First-principles data

Within r2SCAN+D3(BJ), hexagonal ZrOS (zirconium oxysulfide) (P6₃mc, #186) is found to have an atomic volume of 16 Å³ per atom. Measurements on ZrOS (P213) find a volume of 15.40 Å³/atom (diffraction). Within r2SCAN meta-GGA, tetragonal ordered Ta₀.₈₇₅Nb₀.₁₂₅ (I4/mmm, #139) is found to have an atomic volume of 18 Å³ per atom. Within r2SCAN meta-GGA, cubic RhCoNb₆ (Pm-3, #200) is found to have an atomic volume of 17 Å³ per atom. Within PET-MAD-S 1.6+D3(BJ) (machine-learned potential), orthorhombic HfNAt (Pmmn, #59) is found to have an atomic volume of 25 Å³ per atom. monoclinic In₂Hf₅ (C2/m, #12) was studied in MACE-MPA-0 (machine-learned potential), where its atomic volume equals 22 Å³ per atom. Within r2SCAN meta-GGA, rhombohedral potassium niobate is found to have an atomic volume of 13 Å³ per atom. In the lab, KNbO3 (P4mm) shows a volume of 12.98 Å³/atom (diffraction). triclinic ordered Mg₀.₁₂₅Zn₀.₅Cd₀.₃₇₅S₀.₂₅Se₀.₂₅Te₀.₅ (P1, #1) was studied in r2SCAN meta-GGA, where its atomic volume equals 27 Å³ per atom. tetragonal ordered BaHf₀.₅Zr₀.₅S₃ (P4mm, #99) was studied in SevenNet-l3i5 (machine-learned potential), where its atomic volume equals 26 Å³ per atom.